We ran r2SCAN on α-KLuW2O8 and found that its cell parameter a is 10.63 angstrom, its length of lattice vector b is 10.24 angstrom and its cell length c is 7.489 angstrom. In experiments on KLuW2O8 (C2/c), a = 10.576, b = 10.214, c = 7.487 Å (single crystal, single-crystal X-ray diffraction, on the paper's own axes).
We ran r2SCAN on gallium on the cadmium site (Ga(Cd)) (site 2 of 2) in Sc3Cd2InO8 (Cm) (x_Ga = 25%) and found that its cell parameter a is 18.20 angstrom, its length of lattice vector b is 3.453 angstrom, its cell length c is 5.970 angstrom, its ⟨d⟩ from the doped site to its 4 NNs is 1.868 angstrom and its change in average atomic volume is -1.512 %.
When Sc substituting for La in LiLa2FeO6 (R-3) (1 in 8) is calculated with r2SCAN (remark: not the ground state), the cell parameter a is 5.446 angstrom, the cell length c is 13.07 angstrom, the ⟨d⟩ from the doped site to its 9 NNs is 2.471 angstrom and the change in average atomic volume is -0.190 %.
When gold on the platinum site (Au(Pt)) in PtPdCuSn (I-4m2) (on 1 of 8 sublattice sites) is calculated with r2SCAN, the cell parameter a is 4.074 angstrom, the cell length c is 7.487 angstrom, the ⟨d⟩ from the doped site to its 12 NNs is 2.824 angstrom and the change in average atomic volume is 0.731 %.
When SbPbF7 (P-1) is calculated with r2SCAN+rVV10, the cell parameter a is 4.682 angstrom, the length of lattice vector b is 7.350 angstrom and the cell length c is 7.564 angstrom.
We ran r2SCAN on mercury on the indium site (Hg(In)) in Au5In (P4/mmm) (on 1 of 4 sublattice sites) and found that its cell parameter a is 3.621 angstrom, its cell length c is 8.469 angstrom, its ⟨d⟩ from the doped site to its 10 NNs is 2.926 angstrom and its change in average atomic volume is 0.228 %.
When tungsten on the molybdenum site (W(Mo)) in Rb2MoO2S2 (C2/c) (on 1 of 4 sublattice sites) is calculated with HSE06, the cell parameter a is 11.93 angstrom, the length of lattice vector b is 7.356 angstrom, the cell length c is 10.35 angstrom, the ⟨d⟩ from the doped site to its 2 NNs is 1.751 angstrom and the change in average atomic volume is 0.151 %.
When Cr substituting for Ga in alpha-Ga2O3 (R-3c) (1 in 16) is calculated with r2SCAN, the cell parameter a is 4.986 angstrom, the cell length c is 13.45 angstrom, the ⟨d⟩ from the doped site to its 6 NNs is 1.994 angstrom and the change in average atomic volume is 0.083 %.
We ran r2SCAN on arsenic on the sulfur site (As(S)) (next to 1 Mg and 3 Ti) in Mg2ScTi3S8 (R-3m) (on 1 of 16 sublattice sites) and found that its cell parameter a is 7.258 angstrom, its cell length c is 18.52 angstrom, its ⟨d⟩ from the doped site to its 4 NNs is 2.528 angstrom and its change in average atomic volume is 1.079 %.
We ran r2SCAN on Ti2AgAl3 (Cmmm) and found that its cell parameter a is 3.955 angstrom, its length of lattice vector b is 12.42 angstrom, its cell length c is 3.919 angstrom, its ρ is 4.910 g/cm^3, its mean distance to the closest neighbouring atom is 2.784 angstrom and its minimum nearest-neighbour distance is 2.784 angstrom.
When Mg2SeI2 (P-3m1) is calculated with HSE06+D3, the cell parameter a is 4.003 angstrom, the cell length c is 10.28 angstrom, the ρ is 4.440 g/cm^3, the mean distance to the closest neighbouring atom is 2.815 angstrom and the average interlayer spacing is 10.28 angstrom.
We ran r2SCAN on carbon on the arsenic site (C(As)) (next to 2 Al and 2 Ga) in Ga5Al3As2Sb6 (Pm) (on 1 of 4 sublattice sites) and found that its cell parameter a is 7.303 angstrom, its length of lattice vector b is 4.163 angstrom, its cell length c is 13.90 angstrom, its ⟨d⟩ from the doped site to its 4 NNs is 2.065 angstrom and its change in average atomic volume is -3.847 %.